Crystal, Symmetry, System, Theory, Remark, Result, expt.
Cr3W2ZrN6, P312, -, MACE-MPA-0 (machine-learned potential), -, energy of formation -0.50 eV/atom, -
Y8Ge5S, I-4, "neutral Ge vacancy (site 2 of 2), 28-atom cell, from the pure elements", HSE06, doubtful: it includes the strain energy of another functional's geometry, defect formation energy 3.17 eV, -
Te, P3121, "Ca substituting for Te, 11.1% Ca", vdW-DF3-opt1, -, calculated gap between filled and empty levels 0.000 eV, -
strontium tungstate (SrWO4), C2/c, "K on the Sr site, 1 in 4", HISS, -, calculated widest gap near the Fermi level 5.481 eV; calculated gap between filled and empty levels 0.558 eV; net spin moment of the cell 1 μB; largest spin moment on one atom 0.400 μB, -
Sr2InSbO6, C2/m, -, HSE06, -, calculated widest gap near the Fermi level 3.475 eV; calculated gap between filled and empty levels 3.475 eV, "Sr2InSbO6 (P21/c): optical gap 4.0 eV (roughly, leaving aside a weak absorption at lower energies, at room temperature, by diffuse reflectance, on a powder)"
CuAl3, R-3m, "(11-20) surface, 7.0 Å film", r²SCAN, -, surface energy 1.11 J/m2, -
Hf5ZrRu6, Cmmm, -, r²SCAN, -, lattice constant a 4.576 Å; lattice constant b 13.73 Å; lattice constant c 6.463 Å, -
Zn4Cd2S3Se3, P3m1, "P on the S site (site 1 of 3), 1 in 12", r²SCAN+rVV10, -, substitution energy 2.19 eV, -
Ta4SiC2, Cmcm, "neutral H interstitial, 42-atom cell, from the pure elements", SevenNet-l3i5 (machine-learned potential), -, defect formation energy 0.16 eV, -
scandium(III) selenide (Sc2Se3), Fddd, "(001) surface plane, 17.1 Å film", HSE06, -, electron affinity 4.07 eV, -
HgCdSSe (100), Pmn21, 10.6 Å film, HSE06, -, surface energy 0.21 J/m2, -
MnPt2Ag, P4/mmm, "neutral Ag-on-Mn antisite, 32-atom cell", r²SCAN, -, density of states within about 0.4 eV of the Fermi level 0.459 states/eV per atom; spin polarisation near the Fermi level -2.08 %; net spin moment of the cell 4.529 μB; largest spin moment on one atom 4.111 μB, -
CoSrNa2O4 (100), I-4, 11.4 Å film, r²SCAN, -, electron affinity 4.74 eV, -
MnBaAs2O8, C2/m, -, GGA-PBEsol, not the ground state, elastic Debye temperature 408.2 K, -
L12 TiAl3, Pm-3m, "Cu substituting for Ti, 1 in 8", LDA, -, density of states within about 0.4 eV of the Fermi level 0.491 states/eV per atom, -
Sn2Zn3Au2, P63/mmc, "Cd on the Au site (11-fold site), 1 in 12", PET-OMAD-S (machine-learned potential), -, substitution energy 1.13 eV, -
TiTaPtAl3, Amm2, "(010) surface, 11.6 Å film", HSE06, -, calculated band gap 0.00 eV, -
Sc4SiPS2, I-4m2, -, HSE06, doubtful: it includes the strain energy of another functional's geometry, energy of formation -1.71 eV/atom, -
GeSi3C3Sn, C2, "P on the C site (site 4 of 4), 1 in 12", HSE06, -, substitution energy -0.62 eV, -
RuLaCs2O6, I4/mmm, -, WC, -, density of states within about 0.4 eV of the Fermi level 0.537 states/eV per atom, -
disodium cyanamide (Na2CN2), C2/m, "(100) surface plane, 11.8 Å film", SOGGA, -, electron affinity 1.66 eV, -
Nb2V3Fe, P63/mmc, -, r²SCAN+rVV10, -, volume 14.4 Å³/atom, -
Mn9SiGe2, P-3m1, -, r²SCAN+rVV10, -, net moment 2.27 μB/atom, -
Al5Ni2Co2Ru, Cm, "Zn on the Co site (14-fold site), 1 in 6", r²SCAN, doubtful: it includes the strain energy of another functional's geometry, substitution energy 1.20 eV, -